Within rev-vdW-DF2, NiBrI (R3m) (-1% biaxial strain in the (0001) plane) is found to have a magnetic moment per atom of 0.00 Bohr magnetons per atom. Within PET-OMat-S (machine-learned potential), Pd2CdAl3 (Fmm2) (remark: without LO-TO splitting) is found to have a maximum zone-center phonon frequency (no LO-TO splitting) of 312 cm⁻¹. CuZn2O3 (R3) (under 5 GPa) was studied in PBEsol (remark: doubtful), where its near-Fermi-level density of states (DOS, window half-width ≈ 0.4 eV) equals 0.463 states/eV per atom and its spin polarisation near the Fermi level equals -39.36 %. HfZrNbN3 (P3m1) was studied in LAK (remark: doubtful: it includes the strain energy of another functional's geometry), where its ΔEf equals -1.52 eV per atom. Within vdW-DF, ordered Ge0.125Si0.875 (R3m) (in the PbSi7 lattice) is found to have a calculated direct band gap of 1.214 eV. TiTaRuCu (F-43m) (under 4 GPa) was studied in optB88-vdW, where its near-Fermi-level density of states (DOS, window half-width ≈ 0.2 eV) equals 0.809 states/eV per atom and its ⟨vF⟩ equals 2.702 10⁵ m/s. NbBiO5 (Cc) was studied in optB88-vdW (remark: doubtful: it includes the strain energy of another functional's geometry), where its ΔEf equals -1.93 eV per atom. Within PBEsol, YInGaN3 (Imm2) (remark: doubtful) is found to have a hole effective mass (harmonic mean over directions) of 0.704 mₑ. HfMoZrTiO8 (P2) was studied in LDA (remark: doubtful: it includes the strain energy of another functional's geometry), where its ΔEf equals -3.20 eV per atom. ZrPtP2Br2 (Pm) was studied in PBE+D3(BJ), where its ΔEf equals -0.74 eV per atom. hafnium orthosilicate (P4/mmm) was studied in PBEsol, where its ΔEf equals -2.53 eV per atom. As measured, HfSiO4 (hafnon (zircon structure), I41/amd) has a formation enthalpy of -2050.6 kJ/mol (298 K, drop solution calorimetry). bixbyite-type aluminium oxide was studied in PBEsol, where its mass density equals 3.829 g/cc, its avg. NN distance rNN equals 1.864 Å, its lattice parameter a equals 8.910 Å and its Al-site bond length averaged over the 6 nearest neighbours equals 1.921 Å. In experiments on Al2O3 (hexagonal, R-3c), the density is 3970 kg/m³. Within PBE, YScSb4 (Amm2) (under 1.5 GPa) is found to have a lattice parameter a of 4.394 Å, a lattice constant b of 4.281 Å, a cell length c of 16.23 Å, a mass density of 6.755 g/cc, an avg. NN distance rNN of 3.102 Å and a shortest Sb–neighbor distance in the first coordination shell of 3.067 Å. Al3Ge2 (P4/mbm) was studied in PET-OMat-S (machine-learned potential), where its volume equals 18.2 Å^3/atom. Within GFN1-xTB (tight binding), Ge2Si (Pm) is found to have a volume of 23.5 Å^3/atom. Within PET-OMAD-S (machine-learned potential), CuSn4As3 (P-6m2) (remark: without LO-TO splitting) is found to have a maximum zone-center phonon frequency (no LO-TO splitting) of 230 cm⁻¹. Within LDA, KH2PO3S (Cm) is found to have a ΔEf of -1.76 eV per atom. Within optB88-vdW, zinc-blende SiGe (F-43m) is found to have a longitudinal wave velocity of the polycrystalline aggregate of 6.243 km/s, an isotropic aggregate VS of 3.875 km/s and an elastic Debye temperature θD of 453.1 K. Within PBEsol, Heusler LuCu2In is found to have a frequency of the lowest Γ-point optical mode (negative values denote imaginary frequencies) of 123.9 cm⁻¹. Within PBEsol, a freestanding sheet of Ta3Se4S2 is found to have a near-Fermi-level density of states (DOS, window half-width ≈ 0.2 eV) of 0.509 states/eV per atom. MnCoNiPb (F-43m) was studied in r2SCAN, where its calculated E_gap equals 0.00 eV. zirconium orthosilicate (Fmmm) was studied in SevenNet-0 (machine-learned potential), where its volume equals 24.6 Å^3/atom. As measured, ZrSiO4 (I41/amd) has a volume of 10.91 Å³/atom (diffraction). β-chromium heminitride (P-31m) (+1.5% (0001) biaxial strain) was studied in PW91, where its near-Fermi-level density of states (DOS, window half-width ≈ 0.2 eV) equals 1.010 states/eV per atom. Within PBE+D3, cadmium diarsenate (Fd-3m) (remark: doubtful: it includes the strain energy of another functional's geometry) is found to have a ΔEf of -1.04 eV per atom.